Simulation summary

At the HSE06 level, WAu (Cmme, #67) (on the lattice of NbAu) (remark: without LO-TO splitting) shows a highest zone-center phonon of 171 cm⁻¹.
At the PBEsol level, LuNbO4 (C2/m, #12) (remark: without LO-TO splitting) shows a highest zone-center phonon of 847 cm⁻¹.
According to rVV10+SOC, InGa3PSb3 (P3m1, #156) (remark: without LO-TO splitting) has a highest zone-center phonon of 312 cm⁻¹.
According to PBEsol, ordered In0.5Al0.5Se (C2/c, #15) (remark: without LO-TO splitting) has a highest zone-center phonon of 405 cm⁻¹.
Experiment gives unstrained Si (4-layer polytype, P63/mmc) a highest zone-centre phonon of 516 cm⁻¹ (powder, Raman at room temperature). At the SCC-DFTB (tight binding) level, hexagonal diamond Si (+2% biaxial strain in the (11-20) plane) (remark: without LO-TO splitting) shows a highest zone-center phonon of 502 cm⁻¹.
According to PBEsol, TaMo2Pt (Ama2, #40) (remark: without LO-TO splitting) has a highest zone-center phonon of 282 cm⁻¹.
At the PBEsol level, Zr3C2 (P-3m1, #164) (-1.5% biaxial strain in the (11-20) plane) (remark: without LO-TO splitting) shows a highest zone-center phonon of 588 cm⁻¹.
According to PBEsol, CdZn3Se2Te2 (P3m1, #156) (remark: without LO-TO splitting) has a highest zone-center phonon of 222 cm⁻¹.
According to r2SCAN, B3N2As (I-4m2) (remark: without LO-TO splitting) has a highest zone-center phonon of 1009 cm⁻¹.
According to LDA, AgBO2 (C2/c, #15) (remark: without LO-TO splitting) has a highest zone-center phonon of 1274 cm⁻¹.
When InSe (P63/mmc) is measured, the highest zone-centre phonon is 227 cm⁻¹ (micro-Raman at room temperature). At the PET-OMat-S+D3(BJ) (machine-learned potential) level, β-InSe (remark: without LO-TO splitting) shows a highest zone-center phonon of 221 cm⁻¹.
According to PBEsol, CdSrICl3 (R3m, #160) (remark: without LO-TO splitting) has a highest zone-center phonon of 218 cm⁻¹.